Simulation summary

Experimentally, AlP (F-43m) has a band gap of 2.43 eV (zincblende, 300 K, indirect). Within HSE06, zinc-blende AlP (space group F-43m) is found to have a computed band gap Eg of 2.41 eV.

Within HSE06, a 2D slab of PtS2 is found to have a computed band gap Eg of 2.62 eV.

Within PBE, FeCu3Co4Mn4Ni4 (space group I4mm) is found to have a computed band gap Eg of 0.00 eV.

In experiments on TiO2 (anatase, I41/amd), the band gap is 3.2 eV (bulk). baddeleyite-type TiO2 was studied in GW (G0W0@PBEsol), where its computed band gap Eg equals 3.70 eV.

Within HSEsol, AuSbSe2 (space group P4mm) is found to have a computed band gap Eg of 0.00 eV.

Within r²SCAN+D3(BJ)-ATM, ZrTi3O8 (space group Cm) (+2.4% biaxial strain in the (100) plane) is found to have a computed band gap Eg of 3.16 eV.

Sn4CuAu3 (space group P-3m1) (biaxial ε∥ = +1%, (0001) plane) was studied in PBE, where its computed band gap Eg equals 0.00 eV.

ordered MgS0.5Se0.5 (space group P4/mmm) (+1.5% strain along the [110] axis, no transverse cell relaxation) was studied in PBEsol, where its computed band gap Eg equals 2.06 eV.

SnSi5 (space group Imm2) (in the unit cell of GeSi5) was studied in PBEsol (remark: doubtful: the gap is so narrow that the bands may be crossed or inverted), where its computed band gap Eg equals 0.08 eV.

ordered ZrSe0.25Te1.75 (space group P3m1) (in the unit cell of Mo4SeTe7) was studied in HSE06, where its computed band gap Eg equals 0.00 eV.

Ti2W3 (space group Fmmm) (biaxial ε∥ = -2.25%, (010) plane) was studied in PBE, where its computed band gap Eg equals 0.00 eV.

Within GLLB-SC, GaAlN2 (space group P3m1) is found to have a computed band gap Eg of 4.58 eV.

A 2D slab of NbWS4 (biaxial strain ε∥ = +2.4%) was studied in r²SCAN, where its computed band gap Eg equals 0.00 eV.

Experimentally, Mg0.5Zn0.5O (alloy) has a band gap of 4.5 eV (film, metastable solid solution). Within HSE06@PBE, ordered Mg0.5Zn0.5O (space group P3m1) (-1.6% [11-20] uniaxial strain) is found to have a computed band gap Eg of 3.43 eV.

In experiments on In3PAs2 (alloy, F-43m), the band gap is 0.7 eV (0 K, transmission edge and photoluminescence). In3PAs2 (space group Pmm2) was studied in HSE06, where its computed band gap Eg equals 0.66 eV.

ordered Ba0.5Sr0.5Hf0.5Ti0.5O3 (space group Pmmm) (biaxial ε∥ = -2%, (100) plane) was studied in HSE03, where its computed band gap Eg equals 3.76 eV.